{"formula": "ScGaAl2N4", "sg": "P4mm", "xc": "DFT (PBEsol)", "calculated smallest direct gap [eV]": 0.675}
{"formula": "zinc-blende beryllium selenide", "sg": "F-43m, No. 216", "case": "uniaxial strain ∥ [111]: +0.75%", "xc": "HSE06@PBE", "calculated smallest direct gap [eV]": 5.367, "measured": "unstrained BeSe (zincblende, F-43m): smallest direct gap 5.5 eV (direct gap at zone centre)"}
{"formula": "SrBi2O6", "sg": "P-31m", "xc": "DFT (PBE)", "calculated smallest direct gap [eV]": 1.528}
{"formula": "InGaN₂", "sg": "R-3m, No. 166", "case": "ε_biax = -2% in the (0001) plane", "xc": "HSE06@PBE", "calculated smallest direct gap [eV]": 1.905, "measured": "In0.5Ga0.5N (alloy, wurtzite, P63mc): band gap 1.75 eV (film, 295 K, optical absorption)"}
{"formula": "cubic strontium chloride", "case": "ε_biax = -0.5% in the (110) plane", "xc": "GW (G0W0 from PBE)", "calculated smallest direct gap [eV]": 8.109, "measured": "unstrained SrCl2 (Fm-3m): band gap 7.5 eV (Cl K and L2)"}
{"formula": "titanium orthosilicate", "sg": "I-4m2, No. 119", "case": "ε = +2.4% along [110], all other strain components zero", "xc": "DFT (PBEsol)", "calculated smallest direct gap [eV]": 2.277}
{"formula": "dicalcium plumbide", "sg": "Fm-3m, No. 225", "xc": "DFT (PBEsol)", "calculated smallest direct gap [eV]": 0.678, "measured": "Ca2Pb (PbCl2 type, Pnma): band gap 0.46 eV"}
{"formula": "GaAl₂P₂As", "sg": "I-4m2, No. 119", "xc": "PBEsol+D3(BJ)", "calculated smallest direct gap [eV]": 1.628}
{"formula": "calcium chloride", "sg": "Fm-3m, No. 225", "case": "with the lattice vectors of SrCl₂", "xc": "HSE06@PBE", "calculated smallest direct gap [eV]": 6.539, "measured": "unstrained CaCl2 (Pnnm): band gap 10.5 eV (single crystal, XPS and quantum yield)"}
{"formula": "SrMg₂Sb₂", "sg": "P-3m1, No. 164", "case": "with the lattice vectors of SrMg₂Bi₂", "xc": "PBE0@PBE", "calculated smallest direct gap [eV]": 2.591}
{"formula": "B₂AlP₂Sb", "sg": "P3m1, No. 156", "xc": "PBE0", "calculated smallest direct gap [eV]": 2.136}
{"formula": "MgZnO₂", "sg": "R-3m, No. 166", "case": "ε = +1.6% along [1-100], all other strain components zero", "xc": "optB88-vdW", "calculated smallest direct gap [eV]": 2.976, "measured": "MgZnO2 (alloy, P63mc): band gap 4.5 eV (film)"}
{"formula": "fluorite cadmium fluoride", "sg": "Fm-3m, No. 225", "xc": "DFT-LDA", "calculated smallest direct gap [eV]": 3.302, "measured": "smallest direct gap 8.7 eV"}
{"formula": "3C-silicon carbide", "sg": "F-43m, No. 216", "case": "uniaxial strain ∥ [110]: -1.2%", "xc": "HSE06@PBE", "calculated smallest direct gap [eV]": 5.645, "measured": "unstrained SiC (cubic, F-43m): smallest direct gap 6.0 eV (300 K)"}
{"formula": "NaNCO", "sg": "R3m, No. 160", "case": "ε_biax = +1% in the (11-20) plane", "xc": "LAK", "calculated smallest direct gap [eV]": 4.828}
{"formula": "magnesite (magnesium carbonate)", "case": "ε_biax = -1% in the (0001) plane", "xc": "PBE+D4", "calculated smallest direct gap [eV]": 5.536}
{"formula": "diamond (carbon)", "case": "ε_biax = -1% in the (001) plane", "xc": "DFT (r2SCAN)", "calculated smallest direct gap [eV]": 5.799, "measured": "unstrained C (diamond, Fd-3m): smallest direct gap 7.2 eV (298 K)"}
{"formula": "2H-CuYO₂", "sg": "P6₃/mmc, No. 194", "xc": "DFT (PBE)", "calculated smallest direct gap [eV]": 2.643}
{"formula": "rock-salt calcium telluride", "sg": "Fm-3m, No. 225", "case": "ε_biax = -1% in the (001) plane", "xc": "PBE+D3", "calculated smallest direct gap [eV]": 2.575}
{"formula": "KF", "sg": "Fm-3m", "case": "at 3 GPa", "xc": "GW (G0W0 from PBE)", "calculated smallest direct gap [eV]": 10.25, "measured": "KF (NaCl structure, Fm-3m) at ambient pressure: band gap 11.0 eV (approximate value)"}
{"formula": "Li2O", "sg": "Fm-3m", "case": "-3% biaxial strain in the (001) plane, other dimensions held", "xc": "HSE06@PBE", "calculated smallest direct gap [eV]": 7.611}
{"formula": "ZnO", "sg": "F-43m", "case": "-3% biaxial strain in the (111) plane, other dimensions held", "xc": "DFT (PBEsol)", "calculated smallest direct gap [eV]": 0.676, "measured": "unstrained ZnO (zinc blende, F-43m): band gap 3.27 eV"}
{"formula": "zinc-blende gallium arsenide", "sg": "F-43m, No. 216", "case": "P = 2 GPa", "xc": "GW (G0W0 from PBE)", "calculated smallest direct gap [eV]": 1.454, "measured": "GaAs (F-43m) at ambient pressure: band gap 1.42 eV (300 K, bulk)"}
{"formula": "zinc-blende SiGe", "case": "ε_biax = -0.8% in the (001) plane", "xc": "GW (G0W0 from PBE)", "calculated smallest direct gap [eV]": 2.545}